First-principles data

Calculations on Ca3Al2Si2 (Immm) with HSE06+SOC yield an undoped Seebeck coefficient α at 900 K (scattering rate ∝ DOS) of -4 uV/K.

With PBE0, we obtain for L12 ScPt3 (Pm-3m) a formation energy of -1.18 eV atom⁻¹. As measured, it has a formation enthalpy of -380 kJ/mol.

With r2SCAN+SOC, we obtain for W2CrAl (Immm) a magnetic anisotropy constant K of 0.63 MJ/m³ and a magneto-crystalline anisotropy energy E_MCA of 0.23 meV per magnetic atom.

Calculations on La3YMg (C2/m) with r²SCAN yield an average Y Bader charge of 0.28 e.

With r2SCAN+SOC, we obtain for CoFeSe4 (P21/c) an orbital moment per Co atom for M ∥ [1 0 0.81] of 0.058 μB, an orbital moment per Fe atom for M ∥ [1 0 0.81] of 0.016 μB and an orbital magnetic moment of iron with spins along the b axis of 0.020 μB.

With r2SCAN+SOC, we obtain for MgFePt2 (P4/mmm) a magnetic anisotropy constant K of -3.09 MJ/m³ and a magneto-crystalline anisotropy energy E_MCA of -1.1 meV per magnetic atom.

Calculations on electron carriers in AuAlSe2 (P42/m) with HSE06+SOC yield a peak thermoelectric power factor per relaxation time at 300 K of 13 ×10¹⁰ W/(m K² s), a peak thermoelectric power factor per relaxation time at 600 K of 38 ×10¹⁰ W/(m K² s) and a peak thermoelectric power factor per relaxation time at 900 K of 67 ×10¹⁰ W/(m K² s).

With r2SCAN+U, we obtain for CaCoO(AsO4) (P212121) an energy above hull (E_hull) of 47 meV/atom and a ρ of 4.30 g cm⁻³.

Calculations on LaZnGe (I41md) with r²SCAN yield a formation energy of -0.79 eV atom⁻¹.

With r²SCAN, we obtain for K2SnO2 (P212121) an electron polaron effective mass of 5.3 m₀.

Calculations on RuSbAs (Pmn21) with HSE06+SOC yield an intrinsic S_cc(300 K) of 679 uV/K, an intrinsic S_cc(600 K) of 460 uV/K and an intrinsic S_cc(900 K) of 353 uV/K.

With r2SCAN+SOC, we obtain for Fe2Pt4Cu3 (C2/m) an orbital magnetic moment of iron with spins along the b axis of 0.058 μB and an orbital moment per Fe atom for M ∥ [0.45 0 1] of 0.054 μB.